First-principles data

compound, symmetry, system, method, cell volume per atom [Å³/atom], observed
hexagonal Mo1 Re1 S8 W2, "P-6m2, No. 187", "(0001) biaxial strain, ε = +1%", PBE+D3(BJ), 17.5, -
3R-TaS2, -, -, rev-vdW-DF2, 19.3, TaS2 (Fmm2): volume = 35.06 Å³/atom (diffraction)